First-principles data

Pd2Ge (P63/mmc), at 2.5 GPa by GGA-PBE → calculated band gap 0.00 eV
TiSi2O6 (No. 5), -0.75% biaxial strain in the (001) plane by GGA-PBE → volume 15.1 Å³/atom
AlGa2N3 (Imm2) by GGA-PBEsol → shear modulus (Hill average) 109.5 GPa, Young's modulus (Hill average) 276.2 GPa, Poisson's ratio (Hill average) 0.261, Vickers hardness (empirical estimate) 16.54 GPa, longitudinal speed of sound in a polycrystal 8.062 km/s
Ni8PdFe2Mn (No. 99), +1.5% uniaxial strain along [001] by LAK → calculated band gap 0.00 eV
palladosilicide (Pd2Si), -2.4% uniaxial strain along [1-100] by r²SCAN → volume 14.1 Å³/atom; vs observed: unstrained Pd2Si (P-62m): volume = 13.94 Å³/atom (diffraction)
Ga8Fe4Gd (No. 139) by PBE+U → net moment 0.07 μB/atom
NiTe (No. 160) by DFT-LDA → density of states within about 0.2 eV of the Fermi level 0.572 states/eV per atom
Cu5In3O4 (No. 8), -3% biaxial strain in the (010) plane, other dimensions held by SevenNet-0 (machine-learned potential) → energy relative to the unstrained cell 15.39 meV/atom, mean in-plane stress, positive in tension -5.429 GPa